Computed values

Cl2I2MnNi (Cm) was studied in rev-vdW-DF2, where its a equals 12.59 Å, its unit-cell parameter b equals 3.804 Å, its c lattice constant equals 6.552 Å, its theoretical density equals 4.716 g/cm^3, its average nearest-neighbour interatomic distance equals 2.561 Å and its cell angle beta (conventional cell) equals 100.4 degrees. Within SevenNet-0 (machine-learned potential), BiCa2O6Ti (Fm-3m) is found to have a lowest optical phonon frequency at Γ (imaginary shown as negative) of -226.6 1/cm. FeTe (iron telluride) (Fm-3m) was studied in rev-vdW-DF2 (remark: not the ground state), where its electronic density of states near the Fermi level (within about 0.2 eV) equals 2.330 states/eV per atom, its ⟨vF⟩ equals 2.097 10⁵ m/s, its spin polarisation of the electronic states near the Fermi level equals -77.14 %, its largest atomic spin magnetic moment equals 2.487 μB and its relative total energy (P63/mmc phase taken as zero) equals 316.8 meV per atom. In experiments on FeTe (P4/nmm), the ordered moment is 2 μB (for Fe, approximate, slightly off-stoichiometric). ordered PdNiGe0.5Si1.5 (Pm) was studied in PBEsol, where its electronic density of states near the Fermi level (within about 0.2 eV) equals 0.257 states/eV per atom, its Hill shear modulus equals 67.91 GPa, its isotropic Young's modulus in the Voigt–Reuss–Hill (VRH) scheme equals 178.7 GPa, its Hill-averaged Poisson ratio equals 0.316, its polycrystalline longitudinal elastic wave velocity vl equals 5.868 km s⁻¹ and its polycrystalline transverse sound velocity equals 3.044 km s⁻¹. Within LDA, c-boron phosphide is found to have a calculated bandgap energy of 1.17 eV. As measured, BP (F-43m) has a band gap of 2.0 eV (adamantine, 300 K). Within LDA, ordered Zr0.25Ti0.75Si0.75Ge0.25 (Pm) (+1.2% (001) biaxial strain) is found to have an electronic density of states near the Fermi level (within about 0.2 eV) of 0.389 states/eV per atom. Ba2CaO6Te (I4/m) was studied in PBE, where its ε(0) equals 19.7. A 2D form of CdSSeSn (-1.6% equibiaxial in-plane strain) was studied in LDA (remark: without LO-TO splitting), where its highest-frequency Γ mode without LO–TO splitting equals 249 1/cm. Within WC, BaPb3S2Se2 (R-3m) (cell parameters taken from SrPb3S2Se2) is found to have a calculated bandgap energy of 0.60 eV. A 2D form of Bi2O4Sr (+1.5% equibiaxial in-plane strain) was studied in PBE+D3, where its conduction-band effective mass equals 0.75 mₑ. Within GFN1-xTB (tight binding), ordered W0.5Mo0.5S0.5Se1.5 (P3m1) (uniaxial [11-20] strain of +2%) is found to have a conduction-band effective mass of 0.90 mₑ. LaCoAl2 (Cmmm) (+3% biaxial strain in the (001) plane) was studied in PBEsol, where its V/N equals 20.0 Å³ per atom. GaAl2PAs2 (P3m1) (at 2 GPa) was studied in SevenNet-0+D3(BJ) (machine-learned potential), where its V/N equals 21.4 Å³ per atom. Within HSE06@PBE, C5Hf2Si3 (P3m1) is found to have a calculated bandgap energy of 2.04 eV. GaInO3 (Cm) ((001) in-plane biaxial strain of +3.6%, no out-of-plane cell relaxation) was studied in PBE, where its conduction-band effective mass equals 0.17 mₑ. Within WC, MoN2V (P-6m2) (remark: doubtful: it includes the strain energy of another functional's geometry) is found to have a formation energy from the elements of -0.92 eV per atom. Within RPBE, ordered LiScSi0.5Ge1.5O6 (P1) is found to have a calculated bandgap energy of 4.03 eV. CdS2Sn (P4mm) was studied in rev-vdW-DF2, where its formation energy from the elements equals -0.37 eV per atom. Within PBE, Li2P3 (C2/m) is found to have a V/N of 19.1 Å³ per atom. K2SeBr6 (potassium hexabromoselenate) (Fm-3m) was studied in LDA, where its V/N equals 28.6 Å³ per atom. In the lab, it shows a volume of 30.91 Å³/atom (diffraction). Within PET-OMat-S (machine-learned potential), ordered FeSn0.25Si0.75 (R3) is found to have a bulk modulus of 151 GPa. A 2D form of ordered W0.5Mo0.5O3 was studied in TPSS (remark: doubtful), where its ionization potential (IP) equals 8.75 eV. AlNbO8TaY (P2) was studied in PBEsol, where its conduction-band effective mass equals 3.23 mₑ. Within PBE, ordered CdSe0.5Te0.5 (R-3m) is found to have an electronic density of states near the Fermi level (within about 0.2 eV) of 0.311 states/eV per atom and a ⟨vF⟩ of 4.519 10⁵ m/s. Within LDA, MoS6Sn2 (C2/m) (-3.6% (001) biaxial strain) is found to have an electronic density of states near the Fermi level (within about 0.2 eV) of 0.520 states/eV per atom. Within LDA, BaSrNb2O6 (Fm-3m) (on the lattice of BaSrTi2O6) is found to have an electronic density of states near the Fermi level (within about 0.2 eV) of 0.227 states/eV per atom. CdSnO3 (cadmium metastannate) (C2/m) was studied in PBE, where its smallest first-neighbour distance of cadmium equals 2.157 Å and its longest Cd–neighbour distance in the first coordination sphere equals 2.260 Å. InGaAlAs3 (P3m1) was studied in PBEsol0, where its calculated lowest direct band-gap energy E_dir equals 1.410 eV. Within MEAM (force field), LiMg7 (P-6m2) (+1% (0001) biaxial strain) is found to have a lowest optical phonon frequency at Γ (imaginary shown as negative) of 105.6 1/cm. rutile manganese(II) fluoride (P4_2/mnm) (+1.2% (001) biaxial strain) was studied in PBE+U (remark: not the ground state), where its largest atomic spin magnetic moment equals 4.510 μB. Measurements on unstrained MnF2 (rutile, P42/mnm) find an ordered moment of 5 μB (for Mn). cristobalite-type germanium dioxide (P4_12_12) was studied in PBE, where its elastic constant C33 equals 36.10 GPa, its elastic constant C44 equals 42.01 GPa, its Hill-averaged Poisson ratio equals 0.025, its polycrystalline longitudinal elastic wave velocity vl equals 3.646 km s⁻¹, its polycrystalline transverse sound velocity equals 2.545 km s⁻¹ and its θD from the mean sound velocity equals 327.9 K. In the lab, GeO2 (amorphous) shows a longitudinal speed of sound of 3510 m/s, or 3.51 km/s. In the lab, GeO2 (amorphous, vitreous) shows a Poisson's ratio of 0.19 (77 K). In the lab, GeO2 (rutile, P42/mnm) shows a transverse speed of sound of 4.902 km/s (293 K, Hill average of single-crystal elastic constants, ultrasonic pulse) and a Debye temperature of 773.3 K (293 K, from elastic constants, Hill average of single-crystal elastic constants, ultrasonic pulse). Within AM05, Se2Te (P4_32_12) (+1% (110) biaxial strain) (remark: doubtful) is found to have a conduction-band effective mass of 0.24 mₑ.